AuBe5-type Ni₅U by r2SCAN -> energy of formation -0.21 eV per atom [experimental value: formation enthalpy = -237.2 kJ/mol (295 K, solution calorimetry in liquid aluminium)]
gadolinium nickel oxide (GdNiO₃) (space group Pnma, no. 62) by r2SCAN -> density 8.16 g/cm³, energy above competing phases -68 meV/atom, cohesive energy 5.90 eV/atom
calcium nickel chloride (Ca₂NiCl₂) (space group P-3m1, no. 164) by r2SCAN+rVV10 -> computed band gap 0.16 eV
CsTh6Al7Si11 (space group P-6m2) by r2SCAN -> density 6.02 g/cm³, energy above competing phases 7 meV/atom, cohesive energy 4.97 eV/atom, states at Fermi level 0.47 per eV per atom
Zn₄TeS₃ (space group P3m1, no. 156) by r2SCAN -> volume 21.7 Å³ per atom
strontium iridium tantalum oxide (Sr₂IrTaO₆) (space group I4/m, no. 87) by HSE06 -> computed band gap 3.01 eV
VMoO5 (space group P4/n) by r2SCAN+rVV10 -> largest atomic moment 0.62 μB, magnetisation 0.00 T, lead of parallel spins over the best other order -20 meV per magnetic atom [experimental value: ordered moment = 0.41 μB (for V, 2 K, neutron powder diffraction)]
potassium copper thorium sulfide (K₂Cu₂ThS₄) (space group C2/m, no. 12) by r2SCAN -> energy of formation -1.43 eV per atom
B-Ta₂O₅ by HSE06 -> computed band gap 4.78 eV [experimental value: Ta2O5 (Amm2): band gap = 4.0 eV (powder, diffuse reflectance)]
Sr2AgAsI2 (space group P63/mmc) by r2SCAN+rVV10 -> net moment 0.00 μB per atom
Cu12Hg5BeSn6Se18S6 (space group P1) by r2SCANh -> net moment 0.00 μB per atom
cubic antiperovskite SnBa₃O by r2SCAN+rVV10 -> volume 32.1 Å³ per atom [experimental value: volume = 32.34 Å³/atom (diffraction)]